Simulation summary

Calculations on hexagonal LaAlGe (P6/mmm, no. 191) (lattice parameters set to LaGaGe values) with mBEEF yield a near-Fermi-level density of states (DOS, window half-width ≈ 0.2 eV) of 0.296 states/eV per atom.
With r2SCAN meta-GGA, we obtain for Pt2Mo-type MoNi₂ (Immm, no. 71) a near-Fermi-level density of states (DOS, window half-width ≈ 0.2 eV) of 0.675 states/eV per atom and an average vF of 4.007 10⁵ m/s.
Calculations on tetragonal YZn₂Ge (P4/mmm, no. 123) (+2.4% (001) biaxial strain, out-of-plane dimension fixed) with DFT-LDA yield a near-Fermi-level density of states (DOS, window half-width ≈ 0.2 eV) of 0.287 states/eV per atom, an average vF of 8.924 10⁵ m/s, a strain energy per atom of 15.61 meV/atom and a mean in-plane stress σ∥ (positive = tensile) of 5.569 GPa.
With DFT-LDA, we obtain for hexagonal BaPtCu (P-6m2, no. 187) (lattice parameters set to BaPtZn values) a near-Fermi-level density of states (DOS, window half-width ≈ 0.2 eV) of 0.391 states/eV per atom and an average vF of 5.956 10⁵ m/s.
Calculations on monoclinic W₂SiGe (P2/m, no. 10) with r2SCAN meta-GGA yield a near-Fermi-level density of states (DOS, window half-width ≈ 0.2 eV) of 0.607 states/eV per atom and an average vF of 6.975 10⁵ m/s.
Calculations on Mg4AlSn (P4/mmm) with DFT (PBEsol) yield a near-Fermi-level density of states (DOS, window half-width ≈ 0.2 eV) of 0.339 states/eV per atom, a shear modulus (VRH average) of 23.57 GPa, a VRH-averaged elastic modulus E of 59.63 GPa, a C11 of 72.72 GPa, a C12 of 22.48 GPa and a C13 of 30.55 GPa.
Calculations on tetragonal NbZn₂Ag (P4/mmm, no. 123) (lattice parameters set to NbAu₂Ag values) with DFT-LDA yield a near-Fermi-level density of states (DOS, window half-width ≈ 0.2 eV) of 0.432 states/eV per atom and an average vF of 5.693 10⁵ m/s.
Calculations on orthorhombic HfSn₃Zr₄P₂ (Fmmm, no. 69) with DFT-LDA yield a near-Fermi-level density of states (DOS, window half-width ≈ 0.2 eV) of 0.883 states/eV per atom.
Calculations on hexagonal WMoVC₃ (P-6, no. 174) with r2SCAN meta-GGA yield a near-Fermi-level density of states (DOS, window half-width ≈ 0.2 eV) of 0.464 states/eV per atom.
Calculations on rhombohedral AgInTe₂ (R3m, no. 160) with EV93 yield a near-Fermi-level density of states (DOS, window half-width ≈ 0.2 eV) of 0.137 states/eV per atom.
Calculations on rhombohedral VPbO₂ (R-3m, no. 166) (+3% strain along [1-100], no Poisson relaxation) with MS-B86bl yield a near-Fermi-level density of states (DOS, window half-width ≈ 0.2 eV) of 0.473 states/eV per atom, an average vF of 3.348 10⁵ m/s, a near-EF spin polarization of 84.49 % and a highest spin magnetic moment among all atomic sites of 1.772 Bohr magnetons.
With LAK, we obtain for cubic Ta (Im-3m, no. 229) (+2% strain along [001], no Poisson relaxation) a near-Fermi-level density of states (DOS, window half-width ≈ 0.2 eV) of 1.292 states/eV per atom, an average vF of 5.665 10⁵ m/s, a directionally averaged bare plasma frequency of 7.842 eV, an ab-plane unscreened plasma frequency of 7.922 eV, a c-axis Drude plasma frequency of 7.678 eV and a ⟨ρλ⟩ (orientational average) of 4.986 10⁻¹⁶ Ω m². As measured, unstrained Ta (Im-3m) has a plasma energy of 6.2 eV and a plasma energy of 7.2 eV (295 K, Drude fit).
With r2SCAN+rVV10, we obtain for ScZrNi4Ga2 (P-6m2) a near-Fermi-level density of states (DOS, window half-width ≈ 0.2 eV) of 0.674 states/eV per atom.
Calculations on ZrCo2P2 (P-3m1) (+2% uniaxial strain along [11-20]) with LAK yield a near-Fermi-level density of states (DOS, window half-width ≈ 0.2 eV) of 0.812 states/eV per atom.
Calculations on tetragonal RhPd₃ (I4/mmm, no. 139) (lattice parameters set to RhCu₃ values) with HSE12s yield a near-Fermi-level density of states (DOS, window half-width ≈ 0.2 eV) of 0.863 states/eV per atom and an average vF of 4.264 10⁵ m/s.
With HSE06 hybrid DFT, we obtain for tetragonal Rh₃Al₂In (P4/mmm, no. 123) a near-Fermi-level density of states (DOS, window half-width ≈ 0.2 eV) of 0.235 states/eV per atom.